[rev-vdW-DF2] Ge3Si13 in Pmm2, neutral Li interstitial, 32-atom cell, Ge-rich (remark: doubtful: it includes the strain energy of another functional's geometry): defect formation enthalpy ΔH_f = 0.42 eV
[MS-B86bl] CNbTa in P3m1, No. 156 (remark: doubtful): mean carrier speed at the Fermi energy = 3.515 10⁵ m/s
[HISS+SOC] Pb4Cd2S3Se3 in C2/m, (010) surface, 12.4 Å film: calculated E_g (direct) = 1.569 eV
[DFT-LDA] Ag5Se in P-62m, No. 189, (10-10) slab, 8.7 Å film (remark: doubtful: it includes the strain energy of another functional's geometry): γ_surf = 0.96 J/m^2
[r²SCAN] K2O6SnTa in Fm-3m, No. 225, point defect Sb_Sn, 1 in 4: lattice constant a = 8.047 Å, mean distance between the dopant and its 6 nearest neighbours = 1.995 Å, relative change in volume per atom = -1.164 %
[GGA-PBEsol] NbO4V in Cmm2, No. 35, (010) slab, 10.0 Å film: calculated energy gap = 0.00 eV
[GGA-PBEsol] Ba2O6PdY in Fm-3m, No. 225, neutral point defect V_Pd, 40-atom cell: DOS within ~0.4 eV of E_F = 0.911 states/eV per atom
[GGA-PBEsol] CClO2Pb in C2/m, No. 12, (110) slab, 4.1 Å film: electron affinity χ = 3.73 eV
[MS-PBEl] Pb2SSe in P4mm, No. 99: calculated largest energy gap near the Fermi level = 0.486 eV, calculated electronic gap between occupied and empty levels = 0.486 eV [experiment: PbS0.5Se0.5 (alloy, Fm-3m): band gap = 0.33 eV (300 K)]
[r²SCAN] GaLuO3 in Cmcm: enthalpy of formation = -2.95 eV/atom
[DFT-LDA] Ir3VY2 in R-3m, No. 166, point defect W_V, 1 in 4 (remark: doubtful: it includes the strain energy of another functional's geometry): substitution energy = 0.58 eV
[r2SCAN+SOC] PScSr in P4/nmm, No. 129, (100) slab, 16.6 Å film: γ_surf = 0.85 J/m^2
[GGA-PBEsol] CaBiS2Br in C2/m (remark: without LO-TO splitting): highest Γ-point phonon frequency = 293 1/cm
[r2SCAN+rVV10] AlPt5 in Cmmm, No. 65, point defect Co_Pt (site 1 of 3), 1 in 30 (remark: doubtful: it includes the strain energy of another functional's geometry): substitution energy = -0.30 eV
[r²SCAN] HgSSe3Zn3 in P1, No. 1, point defect I_Se (next to 4 Zn), 1 in 12: lattice constant a = 4.057 Å, b = 7.091 Å, lattice parameter c = 7.139 Å, mean distance between the dopant and its 4 nearest neighbours = 2.857 Å, relative change in volume per atom = 3.487 %
[r²SCAN] C2GaNiV4 in P-6m2, No. 187, point defect Al_Ga, 1 in 4: DOS within ~0.4 eV of E_F = 0.583 states/eV per atom
[GGA-PBEsol] Mg4IrCu2 in R-3m, (0001) surface, 21.1 Å film: DOS within ~0.2 eV of E_F = 0.503 states/eV per atom
[GGA-PBEsol] AuCsTe2Zn in C2/m, No. 12, point defect Hg_Zn, 1 in 6: substitution energy = 0.54 eV
[MS0] CeSe3Yb in Cmcm, No. 63 (remark: 4f levels left out): calculated energy gap = 0.00 eV
[HISS] CoO6Pt2 in P-31m, No. 162, (10-10) slab, 13.2 Å film (remark: doubtful): calculated energy gap = 0.52 eV
[MACE-MPA-0+D3(BJ) (machine-learned potential)] BrHHfS in R3m, No. 160: lowest optical phonon frequency at Γ (imaginary shown as negative) = 128.2 1/cm
[r2SCAN+SOC] W3MoCrN5 in P3m1, Zr substituting for W (site 2 of 3), 1 in 12: DOS within ~0.4 eV of E_F = 0.617 states/eV per atom
[optB86b-vdW] CaGeO4Pb in Fdd2, No. 43: volume = 15.1 Å3/atom
[r2SCAN+rVV10] CrMn3S6 in R-3, Pb substituting for Mn (site 2 of 2), 1 in 9: DOS within ~0.4 eV of E_F = 0.366 states/eV per atom, DOS spin polarization near E_F = 82.11 %, net magnetic moment of the simulation cell (spin only) = 22.37 μ_B, largest on-site spin moment = 4.234 μ_B
[r2SCAN+D3(BJ)-ATM] tetragonal GeO2, point defect Rh_Ge, 1 in 8: net magnetic moment of the simulation cell (spin only) = 1 μ_B
[GGA-PBEsol] Ge3Nb4V in I4/mcm, No. 140, (101) slab, 11.2 Å film: workfunction = 4.17 eV
[HSE] IrNi2Rh in I-4m2, No. 119, (100) slab, 3.6 Å film (remark: doubtful: it includes the strain energy of another functional's geometry): γ_surf = 2.52 J/m^2
[r²SCAN] AlIn3NP3 in Cm, No. 8, neutral point defect Al_In (site 2 of 6), 48-atom cell, from the pure elements: defect formation enthalpy ΔH_f = -1.01 eV
[HSE] Nb2Ni2GeSi in P4mm, Ti substituting for Nb (next to 4 Ge, 4 Nb, 4 Ni and 1 Si), 1 in 8: substitution energy = -0.20 eV
[r2SCAN+SOC] FeSi-type AlPd, point defect As_Pd, 1 in 16 (remark: doubtful: it includes the strain energy of another functional's geometry): substitution energy = 2.78 eV
[GGA-PBEsol] AlBiO6Sr2 in I4/m, No. 87, neutral point defect V_O (6-fold site), 30-atom cell: calculated electronic gap between occupied and empty levels = 0.169 eV
[r²SCAN] stannite-type CdCu2GeTe4, point defect Sb_Cu, 1 in 8: calculated electronic gap between occupied and empty levels = 0.000 eV